DFT results

B-divanadium pentoxide ((010)-plane biaxial strain: +4.5%, cell clamped out of plane) was studied in GGA-PBEsol (remark: without LO-TO splitting), where its highest optical phonon frequency at Γ equals 924 1/cm. Experimentally, unstrained V2O5 (Pmmn) has a highest zone-centre phonon of 992 cm⁻¹ (Raman spectroscopy).
Within rev-vdW-DF2, zirconium disulphide (R-3m, No. 166) (pressurized to 1.5 GPa) (remark: without LO-TO splitting) is found to have a highest optical phonon frequency at Γ of 324 1/cm. In the lab, ZrS2 (P-3m1) at ambient pressure shows a highest zone-centre phonon of 335 cm⁻¹ (Raman at room temperature).
Within EAM (force field), Cu4Ti3 (I4/mmm, No. 139) (-1% [001] uniaxial strain) (remark: doubtful: it relaxed to a cell whose proportions differ from the given one's by over 8%; without LO-TO splitting) is found to have a highest optical phonon frequency at Γ of 276 1/cm.
L21 AlNi2Ta (biaxially strained by -0.5% in the (001) plane) was studied in GGA-PBEsol (remark: without LO-TO splitting), where its highest optical phonon frequency at Γ equals 307 1/cm.
Within SevenNet-l3i5 (machine-learned potential), PtPdCr6N2 (Fm-3m, No. 225) (sheared by +2.25% between the [001] and [110] axes) (remark: without LO-TO splitting) is found to have a highest optical phonon frequency at Γ of 555 1/cm.
Within PET-OMAD-S (machine-learned potential), α-cristobalite SiO2 (P41212) (remark: without LO-TO splitting) is found to have a highest optical phonon frequency at Γ of 1166 1/cm. Experimentally, it has a highest zone-centre phonon of 1196 cm⁻¹ (powder, infrared spectroscopy).
GaAgCa2 (Fm-3m, No. 225) was studied in GGA-PBEsol (remark: without LO-TO splitting), where its highest optical phonon frequency at Γ equals 196 1/cm.
Within rVV10, SnGaAlI6 (R3, No. 146) (+1% [1-100] uniaxial strain) (remark: without LO-TO splitting) is found to have a highest optical phonon frequency at Γ of 348 1/cm.
PdNbSi (P-62m, No. 189) was studied in MACE-MPA-0 (machine-learned potential) (remark: without LO-TO splitting), where its highest optical phonon frequency at Γ equals 337 1/cm.
barium nickel trioxide (P6_3mc, No. 186) (+3% axial strain along [11-20] at fixed cross-section) was studied in GGA-PBEsol (remark: without LO-TO splitting), where its highest optical phonon frequency at Γ equals 634 1/cm.
ordered Sc0.625Al0.375N (R-3m, No. 166) was studied in GGA-PBEsol (remark: without LO-TO splitting), where its highest optical phonon frequency at Γ equals 730 1/cm.
Within SevenNet-l3i5 (machine-learned potential), Ag2La2O5 (C2/m, No. 12) ((100)-plane biaxial strain: -4.5%, cell clamped out of plane) (remark: without LO-TO splitting) is found to have a highest optical phonon frequency at Γ of 636 1/cm.